Simulation summary

L12 HfRh3
functional: DFT (r2SCAN)
density of states within about 0.4 eV of the Fermi level: 0.847 states/eV per atom

fluorite-type AuIn2, Pd dopant on an Au site (Pd_Au), 1 in 8
functional: DFT (PBE)
remark: doubtful
density of states within about 0.4 eV of the Fermi level: 0.340 states/eV per atom

cubic YB6 in Pm-3m
functional: WC
density of states within about 0.4 eV of the Fermi level: 0.121 states/eV per atom

cubic MnFe3 in Pm-3m
functional: DFT (PBEsol)
remark: doubtful
density of states within about 0.4 eV of the Fermi level: 1.553 states/eV per atom
shear modulus (Hill average): 175.8 GPa
Young's modulus (Hill average): 446.0 GPa
energy of mixing from Fe and Mn in the Fm-3m structure: -21.88 meV/atom
Poisson's ratio (Hill average): 0.269
longitudinal speed of sound in a polycrystal: 7.747 km/s

hexagonal BaSn5 in P6/mmm
functional: rVV10
remark: doubtful
density of states within about 0.4 eV of the Fermi level: 0.440 states/eV per atom

trigonal TiMoAl10 in P312
functional: SCAN
remark: doubtful
density of states within about 0.4 eV of the Fermi level: 0.457 states/eV per atom

2H-BaCoO3 in P6_3/mmc
functional: AM05
density of states within about 0.4 eV of the Fermi level: 0.457 states/eV per atom
spin polarisation near the Fermi level: -67.45 %
largest spin moment on one atom: 0.775 μB
observed: ordered moment = 0.53 μB (hexagonal, chains of face-sharing CoO6 octahedra, for Co, neutron powder diffraction)

orthorhombic Ti3Al5 in Pmmm, neutral Ti-on-Al antisite (Ti_Al) (site 2 of 4), 32-atom cell
functional: DFT (PBEsol)
density of states within about 0.4 eV of the Fermi level: 0.712 states/eV per atom

WSi3C4 in P3m1
functional: GFN1-xTB (tight binding)
density of states within about 0.4 eV of the Fermi level: 0.216 states/eV per atom

bcc Rb
functional: WC
density of states within about 0.4 eV of the Fermi level: 0.668 states/eV per atom

orthorhombic Ti2CoAl3 in Pmm2
functional: r2SCAN+rVV10
density of states within about 0.4 eV of the Fermi level: 0.627 states/eV per atom
spin polarisation near the Fermi level: -1.97 %
largest spin moment on one atom: 1.294 μB

hexagonal Na2CuTiS4 in P-6m2, neutral Cu vacancy (V_Cu), 32-atom cell
functional: vdW-DF-cx
density of states within about 0.4 eV of the Fermi level: 0.621 states/eV per atom